crystal; space group; case; theory; remark; result; measured
WMnB; P4/mbm; -; HISS; -; "density of electronic states g(E) within roughly 0.4 eV on either side of the Fermi level 0.202 states/eV per atom; DOS spin polarization near EF -22.17 %"; -
CuAu-I-type MnPt; -; +2.25% uniaxial deformation along [100], cell otherwise fixed; HSE06 hybrid DFT; doubtful: the run may have ended in a false, metastable or unconverged electronic or spin state; "density of electronic states g(E) within roughly 0.4 eV on either side of the Fermi level 0.240 states/eV per atom; max. atomic spin moment ms 4.439 Bohr magnetons"; unstrained MnPt (P4/mmm): ordered moment 4.3 μB (powder, for Mn, 295 K, neutron diffraction)
Ni9FeTi2; P4/mmm; -; PBEsol+SOC; -; "density of electronic states g(E) within roughly 0.4 eV on either side of the Fermi level 0.595 states/eV per atom; max. atomic spin moment ms 2.976 Bohr magnetons; maximum absolute site-resolved orbital moment m_orb 0.054 Bohr magnetons"; -
IrTi; Pmma; -; GGA-PBEsol; -; density of electronic states g(E) within roughly 0.4 eV on either side of the Fermi level 0.793 states/eV per atom; -
PbRh2Cr; I4/mmm; biaxial ε∥ = -1%, (001) plane; GGA-PBEsol; -; "density of electronic states g(E) within roughly 0.4 eV on either side of the Fermi level 0.580 states/eV per atom; max. atomic spin moment ms 2.742 Bohr magnetons; ΔE vs. the undeformed cell 2.073 meV atom⁻¹; mean in-plane stress σ∥ (positive = tensile) -2.321 GPa"; -
La2AsBi; R-3m; -; GGA-PBEsol; -; density of electronic states g(E) within roughly 0.4 eV on either side of the Fermi level 0.240 states/eV per atom; -
Ti3RuZn2; P4/mmm; -; r2SCAN meta-GGA; -; density of electronic states g(E) within roughly 0.4 eV on either side of the Fermi level 0.552 states/eV per atom; -
1T-TaS2; P-3m1; -; rVV10; -; "density of electronic states g(E) within roughly 0.4 eV on either side of the Fermi level 0.492 states/eV per atom; relative total energy (Fmm2 phase taken as zero) 7.31 meV atom⁻¹"; -